DFT results

compound  space group  system  functional  remark  result  experimental value
rhombohedral SnSi$_{4}$C$_{5}$  R3m, No. 160  -1% isotropic strain within the (10-10) plane  DFT-LDA  -  cell length c 38.56 Å; ρ 4.367 g/cc; nearest-neighbor distance averaged over all atoms 1.877 Å; shortest bond length from Sn to its first coordination sphere 2.032 Å; first-shell Sn bond distance (max.) 2.155 Å; lattice strain Δd/d$_{0}$ of the (10-10) planes 0.427 %  -
tetragonal Al$_{2}$AsSb  P-4m2, No. 115  uniaxial strain ∥ [100]: -3%  DFT (PBEsol)  -  cell length c 6.003 Å; ρ 4.076 g/cc; nearest-neighbor distance averaged over all atoms 2.515 Å; shortest bond length from Al to its first coordination sphere 2.476 Å; first-shell Al bond distance (max.) 2.625 Å; average transverse strain 0.763 %  -
tetragonal Ba$_{2}$Zn$_{3}$As$_{2}$O$_{2}$  I4/mmm, No. 139  -  DFT (PBEsol)  doubtful  cell length c 19.47 Å; mean distance d$_{avg}$ of the 4 nearest atoms from the Ba site 2.704 Å  c = 19.713 Å
rosiaite-type calcium metaantimonate  -  +1.6% isotropic strain within the (10-10) plane  DFT (PBEsol)  -  cell length c 5.100 Å; ρ 5.097 g/cc; nearest-neighbor distance averaged over all atoms 2.053 Å; shortest bond length from O to its first coordination sphere 2.008 Å; first-shell O bond distance (max.) 2.022 Å; lattice strain Δd/d$_{0}$ of the (10-10) planes -1.061 %  unstrained CaSb2O6 (PbSb2O6 type, P-31m): a = 5.23, c = 5.02 Å